Within DFT (r2SCAN), MnBe<sub>3</sub> (Pm-3m) is found to have a G of 122 GPa and a Young's modulus E of 275 GPa.
Within DFT (r2SCAN), FeNi2Pt2 (Cmmm) is found to have a G of 88 GPa and a Young's modulus E of 233 GPa.
BaAuP (P6<sub>3</sub>/mmc) was studied in r2SCAN+rVV10, where its G equals 39 GPa and its Young's modulus E equals 98 GPa.
LuScVFe3 (P63mc) was studied in DFT (r2SCAN), where its G equals 54 GPa and its Young's modulus E equals 135 GPa.
Within DFT (r2SCAN), La6Ni23 (Fm-3m) is found to have a G of 19 GPa and a Young's modulus E of 54 GPa.
Mg2FeRuO6 (R3) was studied in r2SCAN+U, where its G equals 90 GPa and its Young's modulus E equals 231 GPa.
Fe<sub>3</sub>O<sub>2</sub>F<sub>5</sub> (P2<sub>1</sub>/c) was studied in r2SCAN+U, where its G equals 41 GPa and its Young's modulus E equals 108 GPa.
Within DFT (r2SCAN), YMn2ScO6 (P31m) is found to have a G of 78 GPa and a Young's modulus E of 205 GPa.
Zn<sub>2</sub>V<sub>4</sub>O<sub>9</sub> (P-1) was studied in r2SCAN+U, where its G equals 80.2 GPa and its Young's modulus E equals 213 GPa.
MoBe<sub>12</sub> (I4/mmm) was studied in DFT (r2SCAN), where its G equals 164 GPa and its Young's modulus E equals 357 GPa. When MoBe12 (phase not stated) is measured, the Young's modulus is 82.7 GPa (1644 K).
Nb<sub>2</sub>FeC (R-3m) was studied in DFT (r2SCAN), where its G equals 70 GPa and its Young's modulus E equals 185 GPa.
Within r2SCAN+U, Mn<sub>2</sub>InWO<sub>6</sub> (P1) is found to have a G of 63 GPa and a Young's modulus E of 169 GPa.
Within DFT (r2SCAN), LiLuScTaO<sub>6</sub> (Pc) is found to have a G of 69 GPa and a Young's modulus E of 179 GPa.
Within DFT (r2SCAN), K2Ba2OTe2 (I4/mmm) is found to have a G of 13 GPa and a Young's modulus E of 34 GPa.
Within r2SCAN+rVV10, Bi<sub>2</sub>Zn<sub>2</sub>Mn<sub>3</sub>In<sub>4</sub>Te<sub>8</sub> (C2) is found to have a G of 16 GPa and a Young's modulus E of 41 GPa.
NaPb2O4 (R-3m) was studied in DFT (r2SCAN), where its G equals 32 GPa and its Young's modulus E equals 84 GPa.
Within r2SCAN+U, hexagonal FeInO<sub>3</sub> is found to have a G of 75 GPa and a Young's modulus E of 198 GPa.
Within DFT (r2SCAN), Sr3CdFe4O12 (I4/mmm) is found to have a G of 89.4 GPa and a Young's modulus E of 228 GPa.
SrCoO(AsO<sub>4</sub>) (C2/c) was studied in r2SCAN+U, where its G equals 48 GPa and its Young's modulus E equals 125 GPa.
Within r2SCAN+U, V<sub>3</sub>(PO<sub>4</sub>)<sub>2</sub> (vanadium(II) phosphate) (Cmce) is found to have a G of 85 GPa and a Young's modulus E of 215 GPa.
Within DFT (r2SCAN), YFeRhSi2 (P4/nmm) is found to have a G of 85 GPa and a Young's modulus E of 210 GPa.
Within DFT (r2SCAN), SrFeSi (P-6m2) is found to have a G of 29 GPa and a Young's modulus E of 74 GPa.
Within DFT (r2SCAN), Zr3Mo5N3 (P4/mmm) is found to have a G of 143 GPa and a Young's modulus E of 362 GPa.
Within DFT (r2SCAN), YCuS<sub>2</sub> (P3m1) is found to have a G of 37 GPa and a Young's modulus E of 97 GPa.
B<sub>5</sub>C<sub>36</sub>N<sub>5</sub> (P1) was studied in DFT (r2SCAN), where its G equals 106 GPa and its Young's modulus E equals 255 GPa.
Within r2SCAN+rVV10, Mg<sub>2</sub>HgCdTe<sub>4</sub> (Pmn2<sub>1</sub>) is found to have a G of 13 GPa and a Young's modulus E of 34 GPa.
Within DFT (r2SCAN), Li<sub>6</sub>Ba<sub>6</sub>BeB<sub>47</sub> (P4mm) is found to have a G of 119 GPa and a Young's modulus E of 279 GPa.
Within DFT (r2SCAN), Ta<sub>2</sub>Ni<sub>8</sub>Cu<sub>2</sub>Zn<sub>5</sub>Al<sub>3</sub> (P4/mmm) is found to have a G of 65 GPa and a Young's modulus E of 172 GPa.
Li<sub>9</sub>Ca<sub>2</sub>MgOF<sub>13</sub> (I4/mmm) was studied in DFT (r2SCAN), where its G equals 52 GPa and its Young's modulus E equals 128 GPa.
Within r2SCAN+rVV10, Bi<sub>2</sub>S<sub>3</sub> (bismuth sulphide) (R-3m) is found to have a G of 21 GPa and a Young's modulus E of 53 GPa. Measurements on Bi2S3 (Pnma) find a Young's modulus of 41.5 GPa.
Within DFT (r2SCAN), Ca<sub>2</sub>CuFeO<sub>3</sub>S (P4/nmm) is found to have a G of 54 GPa and a Young's modulus E of 140 GPa.
Zr<sub>3</sub>Mn<sub>2</sub>GaN (Fd-3m) was studied in DFT (r2SCAN), where its G equals 92 GPa and its Young's modulus E equals 222 GPa.